DFT results

HSE gives VZn5 (Cmmm) a ΔHf of 0.0 eV/atom.

Experiment gives unstrained Rb2TeO3 (C2/m) a volume of 22.73 Å³/atom (diffraction). HSE predicts that Rb2TeO3 (P321) (+1.5% biaxial strain in the (0001) plane) has a volume per atom of 24 Å^3/atom.

GGA-PBEsol predicts that Ga3Hg3Sb2AsTe3 (#8) (remark: doubtful: it relaxed to a cell whose proportions differ from the given one's by over 8%) has a volume per atom of 30 Å^3/atom.

CHGNet 0.3.0 (machine-learned potential) gives Heusler MnCo2Sb (#225) (at a pressure of 6 GPa) a frequency of the lowest Γ-point optical mode (negative values denote imaginary frequencies) of 76.24 1/cm.

AM05 gives Zn5AlV2 (#21) (remark: doubtful: it includes the strain energy of another functional's geometry) a ΔHf of 0.1 eV/atom.

HLE17 gives La2FeAlO6 (I4/m) (-1.5% biaxial strain in the (001) plane) (remark: not the ground state) a max. atomic spin moment ms of 4.009 μB.

PET-MAD-S 1.6 (machine-learned potential) predicts that Rh6IrSc (#225) has a frequency of the lowest Γ-point optical mode (negative values denote imaginary frequencies) of 107.7 1/cm.

r²SCANh predicts that rhombohedral KNbO3 (R3m) (+2% biaxial strain in the (0001) plane, other dimensions held) has a calculated Eg^dir of 4.714 eV.

GGA-PBEsol predicts that SrInGe (C2/m) has an electron-phonon resistivity at 300 K of 41 micro-ohm cm.

r²SCANh gives Zn3Cd2Se5 (#160) (constrained to the Cd2Zn3S5 lattice) a calculated Eg^dir of 2.151 eV.

SevenNet-l3i5 (machine-learned potential) predicts that Hg3S2Se (#36) has a B0 of 47 GPa.

r²SCAN gives MoW3C4 (#187) a ΔHf of -0.2 eV/atom.